Computed values

crystal; space group; system; theory; remark; result; expt.
TiW2TaSi4; Pmm2; -; SevenNet-l3i5 (machine-learned potential); -; E_f -0.3 eV atom⁻¹; -
Sr2ZrTiO6; P4mm; -; optB86b-vdW; doubtful: it includes the strain energy of another functional's geometry; total energy with respect to the P4/mmm structure -2.03 meV atom⁻¹; -
Ba2FeTaO6; P4/mmm; at 6 gigapascals; MACE-MPA-0 (machine-learned potential); -; volume 13 Å^3/atom; -
Cs2PtC2; P-3m1; -; PBE; doubtful; electron effective mass m* 0.35 m₀; -
GaAl3As4; P2/m; +2% biaxial strain in the (100) plane; PBE+D3; -; electronic DOS in a window of about ±0.2 eV centered on the Fermi energy 0.290 states/eV per atom; -
GeSc2S4; -; sheet; LDA; -; in-plane ⟨Y_2D⟩ 131.2 N/m; -
NbWS2Se2; -; 2D slab; MS2; doubtful: it includes the strain energy of another functional's geometry; E_f -0.8 eV atom⁻¹; -
HfZrTiN3; P3m1; -; r²SCAN; -; volume 11 Å^3/atom; -
GaAlO3; R3c; under uniaxial strain of -1% in the [0001] direction; SevenNet-l3i5 (machine-learned potential); -; volume 9 Å^3/atom; -
CrB; Cmcm; +1.6% (001) biaxial strain; PBEsol; -; "electronic DOS in a window of about ±0.2 eV centered on the Fermi energy 0.705 states/eV per atom; mean carrier speed at the Fermi energy 3.281 10⁵ m/s; strain energy E_s 8.420 meV atom⁻¹; half-trace of the in-plane stress tensor (compression negative) 10.10 GPa"; -
MoWRu4Co2; P-6m2; +2% (0001) biaxial strain; revPBE; -; "electronic DOS in a window of about ±0.2 eV centered on the Fermi energy 1.151 states/eV per atom; spin polarization P close to the Fermi level -4.48 %; maximum local spin moment 1.458 Bohr magnetons"; -
Cd6TeS2Se3; C2; -; PBEsol; -; E_f -0.5 eV atom⁻¹; -
PbSiGe2; P-4m2; -; PBEsol; -; electronic DOS in a window of about ±0.2 eV centered on the Fermi energy 0.090 states/eV per atom; -
ordered KCl0.5Br0.5; P4/mmm; at 3 gigapascals; PBE; -; static ε_r 5; -
PbSb2S2Te2; R-3m; -; rVV10; -; minimum optical phonon frequency ω_min at the Γ point (imaginary modes negative) 30.58 cm^-1; -
CoZnO2; R-3m; C2/m before relaxation; PBE+U; doubtful: it includes the strain energy of another functional's geometry; total energy with respect to the P3m1 structure 90.13 meV atom⁻¹; -
Ga4Al2N3As3; P3m1; -; SevenNet-l3i5 (machine-learned potential); -; second-order elastic constant C44 27.52 GPa; -
ordered Si1.5Ge0.5C; P6_3mc; -; PBEsol; -; electronic DOS in a window of about ±0.4 eV centered on the Fermi energy 0.265 states/eV per atom; -
Ta2CN; P3m1; -2% (0001) biaxial strain; optB86b-vdW; -; "electronic DOS in a window of about ±0.2 eV centered on the Fermi energy 0.554 states/eV per atom; mean carrier speed at the Fermi energy 3.671 10⁵ m/s"; -
Nb6CN2; P-3m1; -2% biaxial strain in the (0001) plane; PBEsol; doubtful: the average over energy may be far from the value at the Fermi level itself, and can even change the other way; electronic DOS in a window of about ±0.2 eV centered on the Fermi energy 0.416 states/eV per atom; -
ordered AlP0.5As0.5; R3m; under uniaxial strain of -1.5% in the [0001] direction; r²SCAN; -; "strain energy E_s 2.342 meV atom⁻¹; applied uniaxial stress (σ > 0 for tension) -2.259 GPa"; -
Ca3Zn4As4; Immm; -; PBE; -; electronic DOS in a window of about ±0.4 eV centered on the Fermi energy 0.190 states/eV per atom; -
MoReS2Se2; P-6m2; (0001)-plane biaxial strain: +1%, cell clamped out of plane; r2SCAN+D3(BJ); -; "electronic DOS in a window of about ±0.2 eV centered on the Fermi energy 0.556 states/eV per atom; strain energy E_s 1.996 meV atom⁻¹; half-trace of the in-plane stress tensor (compression negative) 1.649 GPa"; -
LiAlNb2O6; Pmm2; at 8 gigapascals; PET-OMat-S (machine-learned potential); -; volume 11 Å^3/atom; -
CuAu-I ordered InGaAs2; P-4m2; -1.5% biaxial strain in the (001) plane; PBE; -; computed energy band gap 0.0 eV; unstrained Ga0.5In0.5As (alloy, F-43m): band gap = 0.75 eV
Sb2Te3; R-3m; +1% (0001) biaxial strain; PET-OMat-S+D3(BJ) (machine-learned potential); -; "strain energy E_s 0.650 meV atom⁻¹; half-trace of the in-plane stress tensor (compression negative) 0.318 GPa"; -
MgSiN2; R3m; (0001)-plane biaxial strain: +3%, cell clamped out of plane; PBE; doubtful; static ε_r 11; unstrained MgSiN2 (Pna21): static permittivity = 10 (powder)
rutile (TiO2); -; +0.75% (001) biaxial strain; r²SCAN; -; computed energy band gap 2.2 eV; unstrained TiO2 (rutile, P42/mnm): band gap = 3.0 eV (bulk)
TiNbO4; R-3m; -; revPBE; -; net magnetization 0.2 μB per atom; -
cubic LaAlO3; Pm-3m; +4.5% biaxial strain in the (111) plane; PET-MAD-S 1.6 (machine-learned potential); -; "strain energy E_s 56.08 meV atom⁻¹; half-trace of the in-plane stress tensor (compression negative) 17.09 GPa"; -
In5Al2N7; C2; +0.8% (001) biaxial strain; PBEsol; -; "longest In–neighbour distance in the first coordination sphere 2.185 Å; out-of-plane strain normal to (001) -0.831 %"; -
AlIr; R-3m; -; PBE+rVV10L; -; "electronic DOS in a window of about ±0.2 eV centered on the Fermi energy 0.538 states/eV per atom; mean carrier speed at the Fermi energy 6.765 10⁵ m/s"; -